Calculated properties

| Crystal | Symmetry | System | Method | Remark | Result | experiment |
|---|---|---|---|---|---|---|
| Ge11Si | No. 5 | gallium replacing germanium (site 1 of 6), 1/44 substitution | r2SCAN meta-GGA | - | unit-cell edge length a 12.64 Å; b 5.657 Å; c-axis lattice parameter 7.970 Å; mean distance between the dopant and its 4 nearest neighbours 2.435 Å; relative change in volume per atom -0.020 % | - |
| AlZnAsSe | No. 160 | - | r2SCAN meta-GGA | - | unit-cell edge length a 4.009 Å; c-axis lattice parameter 19.63 Å | - |
| Sc2Ga8Al | P4/mmm | - | r2SCAN meta-GGA | - | unit-cell edge length a 4.003 Å; c-axis lattice parameter 12.08 Å | - |
| ZrNb2N3 | R32 | - | r2SCAN meta-GGA | - | unit-cell edge length a 5.252 Å; c-axis lattice parameter 16.70 Å | - |
| LaNi2Ga | R-3m | - | r2SCAN meta-GGA | - | unit-cell edge length a 4.170 Å; c-axis lattice parameter 14.51 Å; crystallographic density Dx 7.436 g/cm³; average nearest-neighbor distance ⟨dNN⟩ 2.538 Å; minimum distance between any two atoms 2.442 Å | - |
| Al2Ag3La | No. 191 | - | r2SCAN meta-GGA | - | unit-cell edge length a 5.739 Å; c-axis lattice parameter 4.256 Å | a = 5.565, c = 4.521 Å (diffraction) |
| Pt2Si3 | P63/mmc | - | r2SCAN meta-GGA | - | unit-cell edge length a 3.910 Å; c-axis lattice parameter 12.01 Å | Pt2Si3 (P63/mmc): a = 3.841, c = 11.924 Å (film, X-ray diffraction) |
| BeAgVO4 | I-4 | - | r2SCAN meta-GGA | - | unit-cell edge length a 4.878 Å; c-axis lattice parameter 7.584 Å | - |
| Zr2ScMg3 | No. 12 | titanium replacing zirconium (next to 3 Mg, 3 Sc and 6 Zr), 1/12 substitution | r2SCAN meta-GGA | - | unit-cell edge length a 19.95 Å; b 3.147 Å; c-axis lattice parameter 10.11 Å; mean distance between the dopant and its 12 nearest neighbours 3.130 Å; relative change in volume per atom -0.918 % | - |
| Sc5SiS5 | C2/m | Hf substituting for Sc (site 1 of 3), 1 in 20 | r2SCAN meta-GGA | - | unit-cell edge length a 11.74 Å; b 5.238 Å; c-axis lattice parameter 7.423 Å; mean distance between the dopant and its 6 nearest neighbours 2.615 Å; relative change in volume per atom -0.404 % | - |
| Pd4LaSr3 | No. 123 | - | r2SCAN meta-GGA | - | unit-cell edge length a 3.696 Å; c-axis lattice parameter 14.87 Å | - |
| ilmenite-type MgGeO3 | R-3 | - | DFT (PBEsol) | - | unit-cell edge length a 4.962 Å; c-axis lattice parameter 13.77 Å | a = 4.932, c = 13.723 Å (ilmenite, 40 K, X-ray powder diffraction) |
| TiAl3-type Pd3In | I4/mmm | Sb substituting for Pd (site 2 of 2), 6.67% Sb | r2SCAN meta-GGA | - | unit-cell edge length a 4.030 Å; c-axis lattice parameter 8.095 Å; mean distance between the dopant and its 12 nearest neighbours 2.891 Å; relative change in volume per atom 2.777 % | - |
| ReYbBa2O6 | No. 225 | chlorine replacing oxygen, 1/24 substitution | r2SCAN meta-GGA | - | unit-cell edge length a 8.421 Å; average distance from the dopant site to its nearest neighbor 2.286 Å; relative change in volume per atom 3.066 % | - |
| Hf6SiBi2 | No. 157 | - | r2SCAN meta-GGA | - | unit-cell edge length a 7.560 Å; c-axis lattice parameter 3.916 Å | - |
| magnesium carbodiimide | No. 166 | - | r2SCAN meta-GGA | - | unit-cell edge length a 3.264 Å; c-axis lattice parameter 14.12 Å; crystallographic density Dx 2.459 g/cm³; average nearest-neighbor distance ⟨dNN⟩ 1.467 Å; minimum distance between any two atoms 1.223 Å | a = 3.273, c = 14.128 Å (powder X-ray diffraction) |
| Ta2Co | I4/mcm | Ir substituting for Co, 1 in 8 | r2SCAN meta-GGA | - | unit-cell edge length a 6.116 Å; c-axis lattice parameter 4.992 Å; mean distance between the dopant and its 10 nearest neighbours 2.645 Å; relative change in volume per atom 1.756 % | - |
| Ca2GeSiN4 | I-4 | Bi substituting for Si, 1 in 4 | r2SCAN meta-GGA | - | unit-cell edge length a 5.349 Å; c-axis lattice parameter 7.515 Å; mean distance between the dopant and its 4 nearest neighbours 2.215 Å; relative change in volume per atom 6.784 % | - |
| CoCrFeO4 | Imma | - | r2SCAN meta-GGA | not the ground state | unit-cell edge length a 5.868 Å; b 5.922 Å; c-axis lattice parameter 8.425 Å | - |
| Al2InBP4 | No. 8 | - | r2SCAN meta-GGA | - | unit-cell edge length a 14.12 Å; b 3.767 Å; c-axis lattice parameter 6.550 Å | - |
| YB6 | Pm-3m | Nb substituting for Y, 1 in 8 | DFT (PBEsol) | - | unit-cell edge length a 4.079 Å; mean distance between the dopant and its 24 nearest neighbours 3.066 Å; relative change in volume per atom 0.304 % | - |
| AgGeAsO5 | No. 15 | - | r2SCAN meta-GGA | - | unit-cell edge length a 6.707 Å; b 8.810 Å; c-axis lattice parameter 6.830 Å | - |
| Sn5Cu3Au3Pd | No. 8 | - | r2SCAN meta-GGA | - | unit-cell edge length a 12.77 Å; b 4.230 Å; c-axis lattice parameter 8.919 Å | - |
| ordered Sn0.5Ge0.25Si0.25O2 | No. 5 | - | DFT (PBEsol) | - | unit-cell edge length a 7.033 Å; b 7.024 Å; c-axis lattice parameter 7.670 Å; crystallographic density Dx 4.086 g/cm³; average nearest-neighbor distance ⟨dNN⟩ 1.741 Å; β (conventional cell) 90.37 degrees | - |